With DFT-PBEsol, we obtain for ZrNH [F-43m] a bulk elastic modulus of 204 GPa.
Calculations on GaInLi$_2$O$_4$ [#82] (P = 6 GPa) with DFT-HSE06 yield a unit-cell parameter a of 4.419 Å, a c-axis length of 9.094 Å, a ρ$_{calc}$ of 4.908 g cm⁻³, an avg. NN distance r$_{NN}$ of 1.888 Å, a shortest O–neighbor distance in the first coordination shell of 1.841 Å and a longest center-to-vertex distance in the O coordination polyhedron of 2.032 Å.
Calculations on SnPbGe2 [Pmc21] with DFT-PBEsol yield a ρ$_{calc}$ of 6.524 g cm⁻³, an avg. NN distance r$_{NN}$ of 2.667 Å, a unit-cell parameter a of 4.375 Å, a b-axis length of 7.599 Å, a c-axis length of 7.214 Å and an average Pb-site bond length (4 nearest neighbors) of 2.725 Å.
Calculations on rock-salt SrSe [#225] ((001) biaxial strain, ε = -1.2%) with DSH yield a calculated VBM–CBM gap of 3.65 eV. Experiment gives unstrained SrSe (Fm-3m) a band gap of 3.81 eV (single crystal, optical spectra).
With DFT-PBEsol, we obtain for Ta$_4$CN [#119] a ρ$_{0λ}$ within the basal plane of 8.912 10⁻¹⁶ Ω m², an out-of-plane (c-axis) ρλ product of 25.57 10⁻¹⁶ Ω m², a Hill-averaged Poisson ratio of 0.349, a longitudinal sound speed in the polycrystalline material of 4.715 km/s, a polycrystalline transverse sound velocity of 2.270 km/s and a Debye temperature derived from elastic moduli of 319.7 K.
Calculations on Y$_2$H$_2$SeS$_3$ [#6] (uniaxially strained by -0.75% along [010]) with rVV10 (remark: without LO-TO splitting) yield a maximum zone-center phonon frequency (no LO-TO splitting) of 2533 cm⁻¹.
Calculations on K$_3$Cs$_5$S$_2$Se$_2$ [#8] (uniaxially strained by +1.2% along [100]) with DFT-PBEsol (remark: without LO-TO splitting) yield a maximum zone-center phonon frequency (no LO-TO splitting) of 173 cm⁻¹.
Calculations on RbMgTeI [P3m1] with DFT-HSE06 (remark: doubtful: it includes the strain energy of another functional's geometry) yield a formation energy per atom of -1.27 eV per atom.
With PET-OMat-S (machine-learned potential), we obtain for Y2ZrC2N [C2/m] a formation energy per atom of -0.83 eV per atom.
Calculations on Al$_5$CoLa [#123] (P = 1.5 GPa) with N12-SX yield a N(E) within ~0.2 eV of E$_F$ of 0.209 states/eV per atom.
With DFT-r2SCAN, we obtain for Cd$_7$S$_3$Te$_4$ [#44] a volume per atom of 30.6 Å³/atom.
With DFT-r2SCAN, we obtain for CuPt$_2$Rh [#47] (lattice parameters set to CoPt$_2$Cu values) (remark: without LO-TO splitting) a maximum zone-center phonon frequency (no LO-TO splitting) of 246 cm⁻¹.
Calculations on Ti$_3$ZrSi$_4$ [#8] (uniaxially strained by +1% along [100]) with DFT-PBEsol (remark: without LO-TO splitting) yield a maximum zone-center phonon frequency (no LO-TO splitting) of 469 cm⁻¹.
With PET-MAD-S 1.6 (machine-learned potential), we obtain for wurtzite GaP ((11$\bar{2}$0) biaxial strain, ε = -2.25%) a volume per atom of 19.6 Å³/atom. Measurements on unstrained GaP (F-43m) find a volume of 20.24 Å³/atom (diffraction).
Calculations on TaTiS [#129] with DFT (LDA) yield a N(E) within ~0.4 eV of E$_F$ of 0.587 states/eV per atom.
With r2SCAN+D3(BJ)-ATM, we obtain for NiAs-type MgTe [P63/mmc] (+1.5% biaxial strain in the (0001) plane) (remark: without LO-TO splitting) a maximum zone-center phonon frequency (no LO-TO splitting) of 310 cm⁻¹.
With DFT-PBEsol, we obtain for Mg$_2$BaAs$_2$O$_8$ [#148] a C$_{13}$ of 33.57 GPa, a C$_{33}$ of 52.55 GPa, a C$_{44}$ of 42.19 GPa, a Hill-averaged Poisson ratio of 0.213, a longitudinal sound speed in the polycrystalline material of 5.112 km/s and a polycrystalline transverse sound velocity of 3.088 km/s.
With DFT (LDA), we obtain for FeInB$_2$O$_6$ [#148] (remark: not the ground state) a net magnetization of 0.50 Bohr magnetons per atom.
Calculations on ZrCd [#129] with DFT-PBEsol yield a formation energy per atom of -0.14 eV per atom.
With r2SCAN+D3(BJ)-ATM, we obtain for TiSrN$_2$ [#122] a static relative permittivity of 16.9.
With DFT-r2SCAN, we obtain for GaTlLi$_2$Te$_4$ [#82] (uniaxially strained by +2% along [001]) a volume per atom of 32.4 Å³/atom.
Calculations on Cu$_4$AgLi$_5$ [#65] with mBEEF yield a calculated VBM–CBM gap of 0.00 eV.
With PET-OMat-S (machine-learned potential), we obtain for InAg$_2$PdCo [#156] a bulk elastic modulus of 88 GPa.
Calculations on Al$_3$P$_2$As [#156] with r2SCAN+rVV10 yield an electron effective mass m* of 0.32 m_0.
Calculations on BiLiK$_2$ [#63] with DFT-PBEsol yield a formation energy per atom of -0.43 eV per atom.
With PET-OMat-S (machine-learned potential), we obtain for ZnCu$_2$Au [#119] an isotropic shear modulus μ (Hill approximation) of 28.47 GPa, a Young's modulus (Voigt–Reuss–Hill average) of 79.38 GPa, a C$_{11}$ of 142.4 GPa, a C$_{12}$ of 120.1 GPa, a C$_{13}$ of 112.2 GPa and a C$_{33}$ of 152.6 GPa.
Calculations on Hg$_2$AgI$_5$ [#1] with DFT-PBEsol yield a volume per atom of 41.1 Å³/atom.
Calculations on PNO$_2$F$_6$ [#65] (P = 2 GPa) with r2SCAN+D3(BJ) yield a calculated direct band gap of 3.953 eV.
Calculations on Sc2Au2C [R-3m] with DFT-PBEsol yield a C$_{33}$ of 228.8 GPa, a C$_{44}$ of 55.65 GPa, a direction-averaged Drude plasma frequency of 3.257 eV, an unscreened plasma energy in the basal plane of 3.495 eV, a ħω_p,c of 2.720 eV and an orientationally averaged ρλ figure of merit of 25.71 10⁻¹⁶ Ω m².
Calculations on ZrTl$_2$F$_6$ [#164] (P = 5 GPa) with PET-MAD-S 1.6 (machine-learned potential) yield a volume per atom of 15.4 Å³/atom.
With DFT-r2SCAN, we obtain for Rh$_3$YP [#107] a bulk elastic modulus of 182 GPa.
With RPA@r2SCAN, we obtain for NbScO$_4$ [#30] a formation energy per atom of -3.28 eV per atom.